Computed values

trigonal In2SSnTe2 (P3m1), on the lattice of In2GeSTe2; r²SCAN; average nearest-neighbor distance ⟨dNN⟩: 2.957 Å; mean bond length between the Sn site and its 6 nearest neighbours: 3.019 Å
rhombohedral GaLiO2 (R-3m); DD-r²SCANH; calculated direct band gap: 5.905 eV; vs measured: GaLiO2 (Pna21): band gap = 5.6 eV (powder, optical band gap)
Mo2NiCuAl6 (Amm2); LAK; D(E) averaged from about 0.2 eV below to about 0.2 eV above EF: 0.378 states/eV per atom
V5Ru2Fe (I4/mmm), +2% uniaxial strain along [001]; r²SCAN; D(E) averaged from about 0.2 eV below to about 0.2 eV above EF: 0.734 states/eV per atom; E_strained − E_unstrained: 5.755 meV per atom; uniaxial normal stress (compression negative): 7.293 GPa
CdSeSnTe, 2D form; WC; calculated direct band gap: 0.400 eV
monoclinic Br4HgPbTl2 (C2/m), -1.5% biaxial strain in the (100) plane, other dimensions held; GGA-PBEsol; directionally averaged hole effective mass (harmonic mean): 0.402 m_e; E_strained − E_unstrained: 2.787 meV per atom; average in-plane normal stress (+ tensile, − compressive): -0.861 GPa
rhombohedral CaSe2Y (R-3m), +4.5% biaxial strain in the (0001) plane; r²SCAN; calculated electronic band gap: 0.00 eV
tetragonal Co2CuNi (P4mm); EAM (force field); lowest zone-center optical phonon frequency (negative if imaginary): 139.8 cm-1
AgBiCl6Cs2 double perovskite, -0.75% biaxial strain in the (001) plane; GLLB-SC; electron effective mass m*: 0.37 m_e
tetragonal Co5Ge4Ti (P4/mmm); GGA-PBEsol; ρ_calc: 8.720 g/cm^3; average nearest-neighbor distance ⟨dNN⟩: 2.498 Å; lattice parameter a: 2.939 Å; c-axis lattice parameter: 13.96 Å; mean bond length between the Ge site and its 14 nearest neighbours: 2.671 Å
hexagonal Al3Cu2RhSc3 (P-62m); vdW-DF (remark: doubtful: it includes the strain energy of another functional's geometry); E_f: -0.60 eV atom⁻¹
orthorhombic FePd2 (Pnma); MACE-MPA-0 (machine-learned potential); cell volume per atom: 14.6 Å³ per atom
monoclinic SSb2Te2 (Cm); MACE-MPA-0+D3(BJ) (machine-learned potential); E_f: -0.14 eV atom⁻¹
triclinic Au2BaS3SeSi (P1); r²SCAN; cell volume per atom: 25.5 Å³ per atom
tetragonal CHg2LaOs2 (P4/mmm); HSE06; E_f: 0.11 eV atom⁻¹
WTi2Al3 (Amm2); HSE12s; D(E) averaged from about 0.2 eV below to about 0.2 eV above EF: 0.458 states/eV per atom
monoclinic AgPtRu6 (P2/m); GGA-PBEsol; Debye temperature (elastic): 464.7 K
Sc4Ag2LiAl (R-3m); r²SCAN; D(E) averaged from about 0.2 eV below to about 0.2 eV above EF: 0.856 states/eV per atom; arithmetic mean of the Voigt and Reuss shear moduli: 33.79 GPa; E_Hill: 87.54 GPa; elastic constant C11: 131.0 GPa; elastic constant C12: 49.70 GPa; elastic constant C13: 36.10 GPa
tetragonal BaMoO4 (I4_1/amd); r²SCAN; cell volume per atom: 19.1 Å³ per atom; vs measured: BaMoO4 (I41/a): volume = 16.67 Å³/atom (298 K, diffraction)
orthorhombic C4HfTi2 (Immm); GGA-PBEsol; D(E) averaged from about 0.2 eV below to about 0.2 eV above EF: 0.286 states/eV per atom; arithmetic mean of the Voigt and Reuss shear moduli: 134.4 GPa; E_Hill: 345.1 GPa; Poisson's ratio (Voigt–Reuss–Hill average): 0.284; aggregate compressional wave velocity VP: 7.347 km/s; vt (polycrystal): 4.037 km/s
Ca4Zr3O10 (I4/mmm); N12; cell volume per atom: 13.8 Å³ per atom
cubic RuV7 (Im-3m); GGA-PBEsol; bulk modulus: 220 GPa
orthorhombic BMn2 (Fddd), +3% biaxial strain in the (100) plane; GGA-PBEsol; cell volume per atom: 8.9 Å³ per atom; vs measured: unstrained BMn2 (I4/mcm): volume = 9.29 Å³/atom (diffraction)
La4SnPbO10 (P2/m); r²SCAN; directionally averaged hole effective mass (harmonic mean): 1.871 m_e